{"formula": "cubic Cu3As", "sg": "#220", "xc": "DFT-r2SCAN", "shear modulus μ [GPa]": 42, "elastic modulus [GPa]": 112}
{"formula": "orthorhombic PaTa2B3O12", "sg": "#70", "xc": "DFT-r2SCAN", "magnetic moment [μB per atom]": 0.00}
{"formula": "trigonal Bi2Ti2O7", "sg": "#145", "case": "(11-20) surface", "xc": "DFT-r2SCAN", "specific surface energy [J/m^2]": 0.82}
{"formula": "alpha-LaS2", "sg": "P21/c", "case": "(11-1) surface", "xc": "r²SCAN+rVV10", "specific surface energy [J/m^2]": 0.76}
{"formula": "tetragonal ZnCoSe2", "sg": "#115", "case": "temperature: 300", "xc": "Boltzmann equation in r²SCAN", "average phonon linewidth-to-frequency ratio at 300 K from the Boltzmann transport equation with r2SCAN [%]": 0.70, "proportion of κL due to wave-like phonon tunnelling at 300 K (Boltzmann equation, r2SCAN) [%]": 0.27}
{"formula": "rhombohedral LaY3NiTe4", "sg": "#160", "xc": "DFT-r2SCAN", "CIELAB a* − b*": -4.0}
{"formula": "triclinic HgTi2O5", "sg": "#2", "xc": "r²SCANh", "static εr": 10.9}
{"formula": "cubic SnS", "sg": "#198", "case": "temperature: 300", "xc": "Boltzmann equation in PET-MAD, on a structure that the potential relaxed and DFT didn't", "mean LTC at 300 K (phonon Boltzmann equation, machine-learned force field) [W/(m K)]": 2.65, "lattice thermal conductivity (LTC) along the highest-LTC direction, MLFF-based BTE, 300 K [W/(m K)]": 2.65, "lattice contribution to the thermal conductivity at 300 K, minimized over direction (Boltzmann equation, ML interatomic potential) [W/(m K)]": 2.65, "anisotropy factor κ_lat(max)/κ_lat(min) at T = 300 K from the BTE with MLIP force constants": 1.00, "direction-averaged LTC in the isotopically pure limit at 300 K (MLP-based phonon BTE) [W/(m K)]": 2.68, "mean relative phonon linewidth at 300 K (BTE, machine-learning potential) [%]": 2.09, "experimental value": "SnS (Pnma): thermal conductivity = 1.918 W/(m K) (polycrystal, 99% dense, 323 K, total conductivity from thermal diffusivity)"}
{"formula": "monoclinic LiNb3O8", "sg": "#14", "xc": "r²SCANh", "volume per atom [Å³ per atom]": 11.4, "experimental value": "volume = 11.39 Å³/atom (diffraction)"}
{"formula": "rhombohedral ordered LiIn0.5Al0.5", "sg": "#166", "case": "(11-20) surface", "xc": "DFT-r2SCAN", "specific surface energy [J/m^2]": 0.69}
{"formula": "tetragonal YSbSe", "sg": "#129", "case": "spin-orbit: if heavy", "xc": "the Boltzmann equation for a metal (r²SCAN, scaled by Ziman's formula, with PBEsol's spin-orbit correction)", "phonon-limited electrical resistivity at 77 K from the Ziman formula [μΩ·cm]": 3.58}
{"formula": "cubic MgInS2", "sg": "#227", "xc": "DFT-r2SCAN", "shear modulus μ [GPa]": 38, "elastic modulus [GPa]": 96}
{"formula": "orthorhombic Li2TaNbO4", "sg": "#51", "case": "(100) surface", "xc": "DFT-r2SCAN", "ionization potential (IP) [eV]": 1.53}
{"formula": "trigonal ScMo2S4Cl3", "sg": "#149", "xc": "r²SCAN+rVV10", "shear modulus μ [GPa]": 15, "elastic modulus [GPa]": 39}
{"formula": "orthorhombic WNiB", "sg": "#62", "xc": "DFT-PBEsol", "ρ [g/cm3]": 13.82, "E_hull (compound itself excluded from the hull) [meV per atom]": 12, "density of states at the Fermi level [per eV per atom]": 0.57}
{"formula": "monoclinic Ba4Ca2Sn9O24", "sg": "#12", "case": "temperature: 300", "xc": "DFT-r2SCAN", "mean κ_lat at 300 K with no phonon–isotope scattering (r2SCAN phonon BTE) [W/(m K)]": 5.20, "τ_4ph⁻¹/τ_tot⁻¹ for heat-carrying modes (r2SCAN-BTE, T = 300 K) [%]": 3.2, "phonon mean free path at which the normalized cumulative κL reaches 0.5 (BTE with r2SCAN, T = 300 K) [nm]": 50.6}
{"formula": "tetragonal ordered Cd0.5Zn0.5I2", "sg": "#110", "case": "temperature: 300", "xc": "DFT-r2SCAN", "lattice contribution to the c-axis thermal conductivity at 300 K from Boltzmann transport theory at the r2SCAN level [W/(m K)]": 0.23}
{"formula": "Y2Co3Al9", "sg": "Cmcm", "xc": "DFT-r2SCAN", "magnetic moment [μB per atom]": 0.00}
{"formula": "2H-LiNbSe2", "sg": "#194", "xc": "DFT-HSE06", "theoretical minimum direct band gap [eV]": 1.75, "theoretical Eg^SOC [eV]": 1.00, "ρ [g/cm3]": 5.99}
{"formula": "trigonal Ca2PbS3", "sg": "#164", "xc": "a fit to the RPA's screening (on r²SCAN's bands)", "inverse screening length [Å⁻¹]": 1.25}
{"formula": "LaAcO2Te", "sg": "Cmcm", "case": "(010) surface", "xc": "r²SCAN+rVV10", "specific surface energy [J/m^2]": 0.86}
{"formula": "rhombohedral Cu2InO4", "sg": "#166", "xc": "DFT-r2SCAN", "volume per atom [Å³ per atom]": 11.3}
{"formula": "tetragonal SrPb4SeS4", "sg": "#87", "case": "start: r²SCAN, carriers: holes", "xc": "G0W0 from r²SCAN, with spin-orbit coupling where it matters, at 300 K", "p-type DOS effective mass md* at the G₀W₀ level [mₑ]": 2.15}
{"formula": "rhombohedral Bi2ZnTiO6", "sg": "#146", "xc": "DFT-HSE06", "static εr": 34.1}